r2SCAN meta-GGA predicts that Ga$_3$AlSb$_2$As$_2$ (Pmm2, #25) (remark: doubtful) has an electron effective mass of 0.14 m₀.
HSE06 hybrid DFT gives Y$_3$Ru$_2$In (P4/mmm, #123) (biaxially strained by -1% in the (110) plane) an electronic DOS in a window of about ±0.2 eV centered on the Fermi energy of 0.406 states/eV per atom, an elastic strain energy of 1.879 meV per atom and an average in-plane stress (tensile positive) of -1.524 GPa.
TASK gives YAlSbAsO8 (I-4m2) a theoretical direct gap E$_g$,dir of 3.181 eV.
r2SCAN+rVV10 gives GeS (P3m1) (-1% biaxial strain in the (0001) plane) a theoretical direct gap E$_g$,dir of 2.357 eV. Experiment gives unstrained GeS (Pnma) a smallest direct gap of 1.7 eV (single crystal, 20 K, photoreflectance).
HSE06 hybrid DFT gives Zr$_3$VRu$_4$ (Im$\bar{3}$m, #229) an E$_f$ of -0.76 eV per atom.
DFT (PBEsol) gives ZrRuSi2 (R-3m) an electronic DOS in a window of about ±0.2 eV centered on the Fermi energy of 0.420 states/eV per atom, an average v$_F$ of 4.352 10⁵ m/s, a Hill-averaged shear modulus G$_H$ of 77.47 GPa, a VRH Young's modulus of 202.8 GPa, an elastic tensor component C$_{11}$ of 325.5 GPa and an elastic tensor component C$_{12}$ of 170.6 GPa.
r2SCAN-L predicts that CaPtN (P4/mmm) has an electronic DOS in a window of about ±0.2 eV centered on the Fermi energy of 0.354 states/eV per atom and an average v$_F$ of 7.166 10⁵ m/s.
DFT (PBEsol) gives NaLiTiF$_6$ (P312, #149) a Hill-averaged shear modulus G$_H$ of 26.47 GPa, a VRH Young's modulus of 67.69 GPa, a maximum zone-centre vibrational frequency of the computational cell of 589.3 1/cm, a Li$_2$TiF$_6$–Na$_2$TiF$_6$ mixing energy (P$\bar{3}$1m endmembers as reference) of 14.86 meV per atom, a ν$_{VRH}$ of 0.279 and a v$_L$ (polycrystal) of 5.309 km/s.
GW (G₀W₀@r2SCAN) gives brannerite-type MnV$_2$O$_6$ (C2/m, #12) a theoretical electronic band gap of 1.75 eV. Experiment gives it a band gap of 1.31 eV (powder, diffuse reflectance).
BEEF-vdW predicts that BeCd$_3$S$_2$Se$_2$ (R3m, #160) (biaxially strained by -0.5% in the (10$\bar{1}$0) plane) has a theoretical direct gap E$_g$,dir of 0.815 eV.
HSE06 hybrid DFT gives CsAuZnTeSe (C2/m) a theoretical electronic band gap of 2.63 eV.
HSE06 hybrid DFT predicts that Mo2CuGa (Pmmm) (on the lattice of V2CuGa) (remark: doubtful) has a lowest ω$_{opt}$(Γ) (< 0 if imaginary) of 58.89 1/cm.